## Ag6Si2O7 in C2/m
r2SCAN results
volume: 14.2 Å³ per atom
measured: volume = 14.11 Å³/atom (diffraction)

## Al4 N5 Sc1 in #160
HSEsol results
volume: 10.6 Å³ per atom

## Si4O7Te in P-3m1
r2SCAN results
volume: 29.1 Å³ per atom

## Ba1 Ge1 Li2 S4 in #121
r2SCAN results
volume: 22.6 Å³ per atom

## O12 Pt3 Ta2 Ti2 in #201
r2SCAN results
volume: 11.4 Å³ per atom

## zinc diselenide in #84
r²SCAN+rVV10 results
volume: 25.4 Å³ per atom

## RuSi2 in Cmce
r2SCAN results
volume: 13.9 Å³ per atom

## Ga11 Li5 Sb6 Se12 Si1 in #1
r²SCAN+rVV10 results
volume: 25.4 Å³ per atom